Simulation summary

crystal & symmetry & case & method & remark & result & expt. \\
\hline
Mg3N2O8 & P2_1/c & uniaxial [001] strain of -2% & DFT-PBE & - & unit-cell parameter a 4.665 Å; unit cell dimension b 8.465 Å; c lattice constant 8.420 Å; ρ 2.711 g cm⁻³; mean NN distance 1.530 Å; smallest first-neighbour distance of magnesium 1.993 Å & - \\
cubic SrVO3 & Pm-3m & spins ferromagnetic & DFT (r2SCAN) & doubtful & mean atomic volume 11.4 Å³/atom & SrVO3 (Pm-3m): volume 11.35 Å³/atom (diffraction) \\
O8TiV3 & Cmmm & - & DFT-PBE & - & mean atomic volume 10.1 Å³/atom & - \\
ordered LiTa0.5Nb0.5AsCl & P-6m2 & - & PBE+D3(BJ) & - & DOS near EF (about ±0.4 eV) 0.642 states/eV per atom & - \\
wurtzite AlN & P63mc & +3.6% biaxial strain in the (0001) plane, other dimensions held & PBE+D4 & - & static dielectric constant κ 9.4 & unstrained AlN (wurtzite, P63mc): static permittivity 9.14 (300 K, reflectivity) \\
Co2Fe2NiPd3 & P2/m & biaxial ε∥ = +0.8%, (001) plane & PW91 & - & mean atomic volume 13.2 Å³/atom & - \\
Lu5Sn3 & P63/mcm & - & DFT-PBEsol & doubtful: the average over energy may be far from the value at the Fermi level itself, and can even change the other way & DOS near EF (about ±0.4 eV) 0.553 states/eV per atom & - \\
ordered MgSn0.5Ge0.5O3 & R3 & - & DFT (LDA) & - & conduction-band effective mass 0.33 m_e & - \\
I7SeTa3 & P6_3mc & P = 2 GPa & PBE+D3(BJ) & - & unit-cell parameter a 7.443 Å; c lattice constant 13.03 Å; ρ 8.022 g cm⁻³; mean NN distance 2.719 Å; smallest first-neighbour distance of tantalum 2.535 Å; longest Ta–X distance (X = first-shell neighbor) 2.974 Å & - \\
Cu2Na2O6Te & C2/m & - & DFT-PBEsol & - & calculated minimum direct band gap 0.924 eV & - \\
Al6As3PSb2 & Pmm2 & - & hybrid DFT (HSE06) & - & calculated E_gap 1.52 eV & - \\
AlSb & - & sheet, uniaxially strained in-plane by -0.75%, normal to a shortest lattice vector & LDA (VWN) & - & DOS near EF (about ±0.2 eV) 0.480 states/eV per atom & - \\
HfMgO6SrZr & Pmm2 & P = 8 GPa & DFT-PBE & - & calculated minimum direct band gap 3.265 eV & - \\
Ni3Pt & R-3m & - & DFT-PBEsol & - & DOS near EF (about ±0.2 eV) 1.600 states/eV per atom; avg. Fermi velocity vF 2.666 10⁵ m/s; spin polarization near the Fermi level -76.53 %; maximum local spin moment 0.707 μ_B & - \\
Ba2NbPbO6 & P4/mmm & - & SCAN & - & DOS near EF (about ±0.2 eV) 0.084 states/eV per atom & - \\
CrNbS4 & - & sheet & DFT (LDA) & not the ground state & DOS near EF (about ±0.2 eV) 0.560 states/eV per atom; spin polarization near the Fermi level 23.70 %; maximum local spin moment 2.084 μ_B & - \\
Sc4YInN6 & Pm & - & DFT (r2SCAN) & doubtful & average electronic part of the relative permittivity 8.865 & - \\
Cu2InO4Sc & P-31m & - & MACE-MPA-0+D3(BJ) (machine-learned potential) & - & mean atomic volume 13.5 Å³/atom & - \\
ordered Sn0.3125Ge0.6875 & Pm & biaxial ε∥ = +0.8%, (001) plane & DFT (r2SCAN) & - & mean atomic volume 26.9 Å³/atom & - \\
B6Cr2Th & Immm & - & r2SCAN+rVV10 & - & DOS near EF (about ±0.2 eV) 0.320 states/eV per atom & - \\
BrPTi & P-6m2 & biaxial ε∥ = -1.5%, (0001) plane & vdW-DF2 & without LO-TO splitting & maximum zone-center phonon frequency (no LO-TO splitting) 410 cm-1 & - \\
LaLuO3 & P21/m & - & HSE06@PBE & - & calculated minimum direct band gap 6.022 eV & LaLuO3 (perovskite, Pnma): optical gap 5.6 eV \\
C7Ge5 & P3m1 & - & rVV10 & - & unit-cell parameter a 2.980 Å; c lattice constant 18.61 Å; ρ 5.188 g cm⁻³; mean NN distance 1.825 Å; smallest first-neighbour distance of carbon 1.492 Å; longest C–X distance (X = first-shell neighbor) 1.934 Å & - \\
LaO3Y & P3m1 & biaxial ε∥ = +2.25%, (10-10) plane & MACE-MPA-0 (machine-learned potential) & - & mean atomic volume 15.5 Å³/atom & - \\